DFT results

trigonal K2CrO2 (P-3m1); BLYP; volume: 20.2 Å³/atom
monoclinic strontium dialuminate (C2/c), +2% biaxial strain parallel to (001); rigid-ion Morse (force field); volume: 12.9 Å³/atom; vs measured: unstrained SrAl4O7 (C2/c): volume = 13.03 Å³/atom (diffraction)
tetragonal Al3P2As (I-4m2), +2% biaxial strain parallel to (001); DFT-PBEsol; volume: 21.6 Å³/atom
Cs2SiAs2 (Ibam); DFT-HSE06; volume: 36.4 Å³/atom; vs measured: volume = 35.06 Å³/atom (diffraction)
trigonal BaAlAs2O8 (P-3m1); DFT-PBEsol; volume: 14.7 Å³/atom
hexagonal Al2InP3 (P6322), -1.2% biaxial strain parallel to (10-10); TM; volume: 17.2 Å³/atom
orthorhombic HfSnS4 (Cmmm); TM; volume: 22.6 Å³/atom
tetragonal LaTiAu2Ga (I-4m2); optB86b-vdW; volume: 21.1 Å³/atom
rhombohedral InGa5Sb6 (R3), +1% biaxial strain parallel to (0001); DFT (LDA); volume: 29.2 Å³/atom
tetragonal CsKRb2Mg4Sb4 (I4mm); r2SCAN+D3(BJ)-ATM+SOC; volume: 33.6 Å³/atom
Ba2Bi3 (C2/m); optB88-vdW; volume: 41.1 Å³/atom; vs measured: Ba2Bi3 (Immm): volume = 38.43 Å³/atom (293 K, diffraction)
orthorhombic calcium peroxide (Pna21), -3% biaxial strain parallel to (001); BLYP; volume: 12.9 Å³/atom
tetragonal Rb5AuI4 (I4/mmm); PET-OMat-S (machine-learned potential); volume: 51.4 Å³/atom
rock-salt zinc oxide (Fm-3m); vdW-DF-cx; volume: 9.8 Å³/atom; vs measured: ZnO (P63mc): volume = 11.90 Å³/atom (293 K, diffraction)
tetragonal Mg2YPd3 (P4/mmm); DFT-r2SCAN; volume: 17.7 Å³/atom
InGa2Al2Sb5 (Cm); PET-OMat-S (machine-learned potential); volume: 31.3 Å³/atom
trigonal In2NP (P3m1), +1.5% biaxial strain parallel to (0001); DFT-r2SCAN; volume: 20.7 Å³/atom
monoclinic ordered Sn2.5Si0.5N4 (Pm); PET-MAD-S 1.6 (machine-learned potential); volume: 15.3 Å³/atom
SrAlPt2Ga4 (Amm2); DFT-PBEsol; volume: 18.1 Å³/atom
tetragonal Mg2GeSiP4 (I-4); PET-OMat-S (machine-learned potential); volume: 21.9 Å³/atom
tetragonal BaMg2Sb2 (I4/mmm); MACE-MPA-0 (machine-learned potential); volume: 31.5 Å³/atom; vs measured: BaMg2Sb2 (P-3m1): volume = 31.92 Å³/atom (diffraction)
scheelite-type YVO4 (I41/a), +2% uniaxial strain along [001]; DFT-r2SCAN; volume: 11.9 Å³/atom; vs measured: unstrained YVO4 (I41/amd): volume = 13.28 Å³/atom (diffraction)
tetragonal Ca4MgAg (P4/mmm); DFT-PBEsol; volume: 31.5 Å³/atom
La2Cu (R-3m); DFT-r2SCAN; volume: 29.3 Å³/atom